Computed values

formula & symmetry & case & method & remark & result & lab value \\
\hline
lanthanum gallium garnet & C2 & - & HSE06 & - & E$_{form}$ -2.55 eV atom⁻¹ & - \\
Sc4AsSe4 & I4/m & - & r2SCAN & - & E$_{form}$ -1.81 eV atom⁻¹ & - \\
Ba$_3$AlSb$_3$ & Cmce & - & an optimally tuned hybrid with spin-orbit coupling & - & calculated band gap 0.99 eV & - \\
Fe2NiSi & Fm-3m & - & OFR2 & - & total magnetic moment per atom 0.81 μ_B/atom & Fe2NiSi (inverse Heusler, Hg2CuTi type, F-43m): saturation moment per atom 1.025 μB (SQUID magnetometry) \\
Y$_3$Ni$_2$Be$_2$Si$_4$ & Immm & - & r2SCAN & - & volume 16.2 A^3/atom & - \\
Ti$_4$Al$_2$CO & P$\bar{3}$m1 & - & phonons alone in r²SCAN, at 300 K & - & electron mean free path λ at 300 K (r2SCAN, with any SOC correction) 7.9 nm; phonon-limited electrical resistivity at 300 K 37.02 uOhm cm & - \\
Al$_2$Zr$_5$O$_{13}$ & P2/m & - & r²SCANh & without LO-TO splitting & highest optical phonon frequency at Γ 1106 cm^-1 & - \\
Ti$_3$Cu & Pm$\bar{3}$n & (221)-oriented surface & PBEsol & - & surface energy per unit area 2.31 J/m2 & - \\
NbMo$_6$N$_4$ & C2/m & - & r²SCAN with the coupling to phonons & - & electronic heat capacity coefficient γ$_{el}$ (r2SCAN functional) 19.24 mJ/(mol K²) & - \\
Ti$_6$PtPb & Pm$\bar{3}$ & - & r2SCAN & - & K$_0$ 132 GPa & - \\
AuSiAs & R3m & (11$\bar{2}$0)-oriented surface & r2SCAN & - & ionization potential 5.44 eV & - \\
Rb$_2$Al$_4$SnTe$_8$ & C2 & - & r2SCAN & - & calculated density 4.55 g/cm³; formation energy ΔE$_{cp}$ relative to the most competing phases 46 meV/atom; energy of cohesion 3.19 eV atom⁻¹ & - \\
GdIr$_3$O$_6$ & C2/m & (001)-oriented surface & r2SCAN & - & surface energy per unit area 1.25 J/m2 & - \\
Ru$_2$SeS$_3$ & P2$_1$ & - & r2SCAN & - & calculated density 6.69 g/cm³; formation energy ΔE$_{cp}$ relative to the most competing phases 25 meV/atom; energy of cohesion 4.62 eV atom⁻¹ & - \\
Bi$_2$Te & P$\bar{3}$m1 & - & G0W0 from r²SCAN & - & excited-electron lifetime at 2 eV from one-shot GW 8.8 fs; electron IMFP at 2 eV (G0W0) 9.6 nm; electron IMFP at 5 eV (G0W0) 2.1 nm; G0W0 hole lifetime at 2 eV 4.9 fs; hole λ$_{inel}$ (2 eV, G₀W₀) 4.9 nm & - \\
Sc3Co4Ag & Im-3m & - & r2SCAN & - & calculated band gap 0.00 eV & - \\
ScPd$_5$As & P4/mmm & - & r2SCAN & - & total magnetic moment per atom 0.00 μ_B/atom & - \\
Ag$_2$BeGeO$_4$ & I$\bar{4}$ & - & HSE06 & - & calculated min. direct gap 2.52 eV & - \\
VRe$_4$N$_3$ & P$\bar{6}$m2 & (0001)-oriented surface & r2SCAN & - & electron work function 5.83 eV & - \\
Sr3SnS4 & Pm-3m & - & r2SCAN & - & K$_0$ 54 GPa & - \\
AgGaSnSiP4 & P-42c & - & HSE06 & - & calculated band gap 1.01 eV & - \\
MgTa3O8 & Immm & - & r2SCAN & - & transparency bandwidth above the lowest plasmon energy 0.00 eV; hyperbolic bandwidth 0.34 eV; metric chroma (C*) 8; CIE L* 37; a* 1; CIELAB yellow-blue coordinate b* -8 & - \\
AlReO$_4$ & Cmmm & (010)-oriented surface & r2SCAN & - & surface energy per unit area 0.72 J/m2 & - \\
stannic selenide & P$\bar{3}$m1 & - & HSE06 & - & total magnetic moment per atom 0.00 μ_B/atom & - \\